rhombohedral Cd₇MgS₇Se in R3m, No. 160 by r²SCAN -> volume 25.5 Å³ per atom
tetragonal Rb₂SnCl₄I₂ in I4/mmm, No. 139 by PBEsol+D3(BJ) -> volume 30.9 Å³ per atom
Ge6Se5Te in C2/m, at 1 GPa by BEEF-vdW -> volume 24.5 Å³ per atom
SrCaPdNiAs4 in P1 by PBEsol -> volume 20.0 Å³ per atom
Gd2S3-type scandium(III) oxide by r²SCAN -> volume 10.4 Å³ per atom [observed: Sc2O3 (Ia-3): volume 11.89 Å³/atom (296 K, diffraction)]
hexagonal YHgPb in P6₃mc, No. 186 by MACE-MPA-0 (machine-learned potential) (remark: doubtful: it relaxed to a cell whose proportions differ from the given one's by over 8%) -> volume 28.0 Å³ per atom
monoclinic HfTi₂PdNi₃P₄ in Pm, No. 6, biaxial ε∥ = +1%, (001) plane by PET-MAD-S 1.6 (machine-learned potential) -> volume 14.3 Å³ per atom
rhombohedral CO₂ (carbon dioxide) in R-3c, No. 167 by r2SCAN+rVV10 -> volume 13.5 Å³ per atom [observed: CO2 (Pa-3): volume 14.82 Å³/atom (150 K, diffraction)]
RuNiCu5Al in Pmm2, at 4 GPa by MACE-MPA-0 (machine-learned potential) -> volume 12.1 Å³ per atom
trigonal In₂Ga₃Al₃P₈ in P3m1, No. 156 by r²SCAN -> volume 21.6 Å³ per atom
hexagonal Mn₅Ni in P-62m, No. 189 by r²SCAN -> volume 10.4 Å³ per atom
orthorhombic Nb₃B₄ in Immm, No. 71 by HSE12s -> volume 10.3 Å³ per atom [observed: volume 10.97 Å³/atom (diffraction)]
tetragonal CdHgOTe in P-4, No. 81, biaxial ε∥ = -0.75%, (001) plane by PBEsol -> volume 24.0 Å³ per atom
cubic NpAs (neptunium monoarsenide) in Fm-3m, No. 225 by PBEsol -> volume 23.2 Å³ per atom [observed: volume 24.67 Å³/atom (diffraction)]
hexagonal ZrW₂ in P6₃/mmc, No. 194 by PBEsol -> volume 18.2 Å³ per atom [observed: ZrW2 (Fd-3m): volume 18.51 Å³/atom (diffraction)]
tetragonal RhPt₂Cu₄Ni in I4/mmm, No. 139 by PBEsol -> volume 12.5 Å³ per atom
Ruddlesden–Popper Ba₃Hf₂S₇ in I4/mmm, No. 139 by PBEsol -> volume 25.5 Å³ per atom
rhombohedral RuCo₂Si₄ in R-3m, No. 166 by MACE-MPA-0 (machine-learned potential) -> volume 13.3 Å³ per atom
tetragonal Ti₂Si in I4/mcm, No. 140 by r²SCAN -> volume 15.5 Å³ per atom
tetragonal TiHfCN in P4/mmm, No. 123 by optB88-vdW -> volume 11.1 Å³ per atom
ZrMoSi2C4 in P3m1 by r2SCAN+SOC -> volume 12.5 Å³ per atom
monoclinic Na₆AsPS₈ in Pm, No. 6, uniaxially strained by -1% along [001] by PET-OMAD-S (machine-learned potential) -> volume 26.3 Å³ per atom
cubic Ti₃Cu in Pm-3m, No. 221, biaxial ε∥ = +0.5%, (110) plane by EAM (force field) -> volume 16.5 Å³ per atom [observed: unstrained Ti3Cu (P4/mmm): volume 15.53 Å³/atom (diffraction)]
Ni8AuInSn2 in P3m1, at 8 GPa by PBEsol -> volume 12.7 Å³ per atom